Sn2SSe (space group Pmn2_1, orthorhombic) (+1% [001] uniaxial strain) was studied in r2SCAN meta-GGA, where its computed direct gap E_g,dir equals 1.120 eV. wurtzite GaAs (under biaxial strain of +2.4% in the (0001) plane, other dimensions fixed) was studied in r2SCAN meta-GGA, where its computed direct gap E_g,dir equals 0.658 eV. Measurements on unstrained GaAs (F-43m) find a band gap of 1.42 eV (300 K, bulk). Within HSE06@PBE, Cd4HgS5 (space group P6_3mc, hexagonal) is found to have a computed direct gap E_g,dir of 1.569 eV. Within DFT (PBE), NaLaTi2O6 (space group P4/mmm) (+1.8% shear strain between [100] and [001]) is found to have a computed direct gap E_g,dir of 2.150 eV. InAlAsSb (space group P3m1, trigonal) (using the GaAlAsSb cell parameters) was studied in HSEsol, where its computed direct gap E_g,dir equals 1.015 eV. RbPbIClBr (space group Pmmm) was studied in DFT (PBEsol), where its computed direct gap E_g,dir equals 1.241 eV. cubic PbHfO3 (P = 4 GPa) was studied in DFT (PBE), where its computed direct gap E_g,dir equals 2.489 eV. Measurements on PbHfO3 (perovskite, Pbam) at ambient pressure find a band gap of 3.4 eV (optical measurement). Within PBEsol0, Mg2STe (space group P3m1, trigonal) (biaxially strained by -1.2% in the (11-20) plane) is found to have a computed direct gap E_g,dir of 2.910 eV.